Computed values

Within PBE, MgZn2O3 (P3m1) (at 8 GPa) is found to have a V/N of 11.6 Å^3/atom.
Within PBEsol, monoclinic Ta3Ir2Co6Al (No. 8) (at 3 GPa) is found to have a V/N of 12.8 Å^3/atom.
tetragonal P4As (No. 139) was studied in MACE-MPA-0 (machine-learned potential), where its V/N equals 17.7 Å^3/atom.
hexagonal Ti3MoS8 (No. 187) was studied in GFN1-xTB (tight binding) (remark: doubtful: it relaxed to a cell whose proportions differ from the given one's by over 8%), where its V/N equals 17.3 Å^3/atom.
Within PET-OMat-S (machine-learned potential), Fe7Co6Ni (P2/m) (+0.5% biaxial strain in the (001) plane) is found to have a V/N of 11.5 Å^3/atom.
Within PET-OMat-S (machine-learned potential), cubic CoRu (No. 221) is found to have a V/N of 12.5 Å^3/atom.
orthorhombic TiAl3 (No. 65) was studied in EAM (force field), where its V/N equals 17.1 Å^3/atom.
Ge3C (Cm) was studied in PET-MAD-S 1.6 (machine-learned potential), where its V/N equals 16.9 Å^3/atom.
orthorhombic Ag2PdO2 (No. 71) was studied in PBEsol, where its V/N equals 13.3 Å^3/atom. In the lab, Ag2PdO2 (Immm) shows a volume of 13.56 Å³/atom (diffraction).
Within PET-MAD-S 1.6 (machine-learned potential), NiAgCu2 (I-4m2) (-2.4% uniaxial strain along [110]) is found to have a V/N of 12.6 Å^3/atom.
Within PBEsol, rhombohedral ordered Sn0.5Ge0.5 (No. 160) (+1% (0001) biaxial strain) is found to have a V/N of 29.1 Å^3/atom.
Within GFN1-xTB (tight binding), Al5P3As2 (Cm) is found to have a V/N of 21.4 Å^3/atom.
Within GFN1-xTB (tight binding), trigonal In2Ga3AlN6 (No. 156) is found to have a V/N of 14.2 Å^3/atom.
Within LDA, monoclinic Ge2Sb2SeTe4 (No. 8) is found to have a V/N of 28.9 Å^3/atom.
monoclinic ordered Mg0.375Zn0.25Cd0.375Se (No. 6) was studied in LDA, where its V/N equals 24.9 Å^3/atom.
Within PBE, SnPbGeSi3N8 (Pm) (-1% biaxial strain in the (001) plane) is found to have a V/N of 12.7 Å^3/atom.
hexagonal WCr3N4 (No. 187) (-0.8% (11-20) biaxial strain) was studied in PBE (remark: doubtful), where its V/N equals 8.7 Å^3/atom.
Within PET-OMat-S (machine-learned potential), tetragonal InBSb2 (No. 115) (uniaxial strain ε = -1.5% along [001]) is found to have a V/N of 26.4 Å^3/atom.
Within MACE-MPA-0 (machine-learned potential), rhombohedral Sr2Hg4TlIn (No. 166) (uniaxial strain ε = -3.6% along [0001]) is found to have a V/N of 28.1 Å^3/atom.
Within PBEsol, monoclinic Ag5CuSn2 (No. 6) (uniaxial strain ε = -1% along [001]) is found to have a V/N of 17.4 Å^3/atom.
Within rev-vdW-DF2, orthorhombic ordered MoS1.5Se0.5 (No. 44) is found to have a V/N of 18.5 Å^3/atom.
TaW2Mo2C5 (P3m1) was studied in PET-OMAD-S (machine-learned potential), where its V/N equals 10.4 Å^3/atom.
Within LDA, tetragonal MoB (No. 141) (-2.4% (110) biaxial strain) is found to have a V/N of 9.7 Å^3/atom. Experiment gives unstrained MoB (I41/amd) a volume of 10.23 Å³/atom (diffraction).
rhombohedral ordered Li0.5Na0.5TaO3 (No. 146) was studied in PBEsol, where its V/N equals 11.3 Å^3/atom.